Simulation summary

With r2SCAN meta-GGA, we obtain for a freestanding sheet of niobium disulphide (in-plane strain: +6%, biaxial) an electronic density of states near the Fermi level (within about 0.2 eV) of 1.086 states/eV per atom, a strain energy per atom of 99.31 meV atom⁻¹ and a mean in-plane stress (σxx + σyy)/2 (negative in compression) of 7.276 N/m. With r2SCAN meta-GGA, we obtain for GaSb in I-4m2 (at 0.5 GPa) a V/N of 23.2 Å³/atom. With PW91, we obtain for Ba2CuS3 in #174 an electronic density of states near the Fermi level (within about 0.2 eV) of 0.725 states/eV per atom, a spin polarisation near the Fermi level of -30.01 % and a maximum local spin moment of 0.276 μB. With GFN1-xTB (tight binding), we obtain for SnSi4C5 in R3m an elastic modulus C13 of 81.32 GPa, an elastic modulus C33 of 421.2 GPa and an elastic modulus C44 of 92.91 GPa. With DFT (PBEsol), we obtain for rutile-type ZrO2 in P42/mnm a V/N of 12.7 Å³/atom. In experiments on ZrO2 (P21/c), the volume is 11.73 Å³/atom (298 K, diffraction). With PBE+U, we obtain for Tl2Co2B2O7 in #163 a magnetization M of 0.00 μ_B/atom. With SevenNet-l3i5+D3(BJ) (machine-learned potential), we obtain for SrMnO3 in C2221 (+3% biaxial strain in the (001) plane, other dimensions held) (remark: not the ground state) a strain energy per atom of 17.06 meV atom⁻¹ and a half-trace of the in-plane stress tensor (compression negative) of 6.981 GPa. Calculations on Ba2YMn4O8 in #65 with r2SCAN meta-GGA yield a magnetization M of 1.19 μ_B/atom. Calculations on cubic STO (pressurized to 8 GPa) with HSE03 yield a calculated lowest direct bandgap of 3.386 eV. In the lab, SrTiO3 (cubic perovskite, Pm-3m) at ambient pressure shows a smallest direct gap of 3.75 eV (Γ-Γ). Calculations on Fe2Co3Ni3 in #115 with MEAM (force field) yield a Voigt–Reuss–Hill shear modulus of 84.12 GPa, a modulus of elasticity (Hill average) of 221.4 GPa, an elastic modulus C11 of 280.1 GPa, an elastic modulus C12 of 163.7 GPa, an elastic modulus C13 of 158.9 GPa and an elastic modulus C33 of 278.9 GPa. Calculations on cubic BZO in #221 (starting from the Pm-3m structure) with rigid-ion Morse (force field) yield a relative energy vs. the P63/mmc polymorph of -95.05 meV atom⁻¹. With DFT (PBEsol), we obtain for NbWRu2O8 in #10 an electronic density of states near the Fermi level (within about 0.4 eV) of 0.582 states/eV per atom. With DFT (PBEsol), we obtain for MgCdO2 in P4/mmm a V/N of 11.6 Å³/atom. With DFT (PBE), we obtain for FeGa2Te4 in #111 (remark: not the ground state) an electronic density of states near the Fermi level (within about 0.2 eV) of 0.350 states/eV per atom, a spin polarisation near the Fermi level of -48.22 % and a maximum local spin moment of 2.994 μB. Calculations on Ga2AlPAs2 in #156 ((11-20) in-plane biaxial strain of -1.5%) with HSE06@PBE yield a calculated band gap Eg of 1.72 eV. With DFT (PBE), we obtain for AlIn5P6 in #8 a formation enthalpy of -0.30 eV per atom.